First-principles data

At the r2SCANh level, AcON$_{3}$ [P4/nmm, No. 129] shows a computed least direct gap of 5.56 eV, a density of 6.09 g/cm³ and an energy above competing phases of 42 meV/atom.

At the r2SCAN level, AlAgCs$_{2}$C$_{6}$ [Cm, No. 8] shows a density of 2.98 g/cm³ and a cohesive energy of 5.03 eV/atom.

According to r2SCANh, Mg$_{2}$BN$_{2}$Br [C2/c, No. 15] has a volume of 15.4 Å³ per atom.

At the r2SCAN level, LiTi5Sb3 [P63/mcm] shows a volume of 17.9 Å³ per atom.

According to HSE06, KClF$_{2}$ [P4/mmm, No. 123] has a computed least direct gap of 4.33 eV.

At the r2SCAN level, BaAg2TiSe4 [Ama2] shows a volume of 27.7 Å³ per atom.

At the PBE level, Cd$_{3}$CrZr$_{2}$ [Pc, No. 7] shows a volume of 21.5 Å³ per atom.

According to r2SCAN, Ni$_{4}$K$_{7}$S$_{2}$Cl$_{6}$ [Cmmm, No. 65] has a density of 3.08 g/cm³, an energy above competing phases of 45 meV/atom, a cohesive energy of 3.59 eV/atom and a states at Fermi level of 0.20 per eV per atom.

According to r2SCAN+rVV10, Rh$_{7}$Mn$_{5}$Sb$_{2}$ [R$\bar{3}$m, No. 166] has a largest atomic moment of 4.01 μB, a magnetisation of 1.36 T, a size of the spin polarisation at Fermi level of 98 % and a lead of parallel spins over the best other order of 14.4 meV per magnetic atom.

At the r2SCAN+rVV10 level, PdCl$_{2}$ [Cmcm, No. 63] shows a net moment of 0.00 μB per atom.

At the r2SCAN level, Na3Tl(PO4)2 [C2/m] shows a net moment of 0.00 μB per atom.

At the r2SCAN level, RuFe$_{2}$Ta [F$\bar{4}$3m, No. 216] shows a volume of 13.8 Å³ per atom.

At the r2SCAN level, B$_{3}$O$_{4}$F [Pna2$_{1}$, No. 33] shows a computed band gap of 9.31 eV.

At the r2SCAN level, TiNiNa$_{2}$O$_{4}$ [P2/c, No. 13] shows an energy of formation of -2.29 eV per atom.

At the r2SCAN level, LaRh [Cmcm] shows a bulk modulus of 80 GPa.

At the r2SCAN level, ZnRb$_{3}$H$_{5}$ [I4/mcm, No. 140] shows a net moment of 0.00 μB per atom.

According to HSE06, Au$_{2}$Rb$_{2}$P$_{2}$Se$_{6}$ [C2/m, No. 12] has a computed least direct gap of 1.92 eV. In experiments on it, the band gap is 1.95 eV (powder, 295 K, diffuse reflectance absorption edge).

At the r2SCAN+U level, V$_{2}$CrLiO$_{4}$ [Cmmm, No. 65] shows a computed least direct gap of 1.11 eV.

According to r2SCAN, SrTcRhSi2 [P4/nmm] (remark: the magnetic order is undecided) has a largest atomic moment of 0.80 μB, a magnetisation of 0.12 T, a size of the spin polarisation at Fermi level of 7 % and a lead of parallel spins over the best other order of 2 meV per magnetic atom.

According to r2SCAN+rVV10, PtRb$_{2}$ [Fm$\bar{3}$m, No. 225] has a volume of 39.0 Å³ per atom.

At the r2SCAN level, NaSiBO$_{4}$ [P6$_{3}$, No. 173] shows a volume of 10.2 Å³ per atom. When NaSiBO4 (P21/c) is measured, the volume is 10.20 Å³/atom (diffraction).

At the r2SCAN level, LiMgPtSb [F-43m] shows a density of 8.32 g/cm³, a cohesive energy of 3.35 eV/atom and a states at Fermi level of 0.30 per eV per atom.

According to PBE, AlTi$_{2}$Sc$_{3}$Ge$_{2}$ [Cmcm, No. 63] has a largest atomic moment of 0.35 μB, a magnetisation of 0.09 T, a size of the spin polarisation at Fermi level of 0.0 % and a lead of parallel spins over the best other order of 1 meV per magnetic atom.

According to HSEsol, Ba$_{2}$SiSe$_{4}$ [Pnma, No. 62] has a volume of 29.1 Å³ per atom.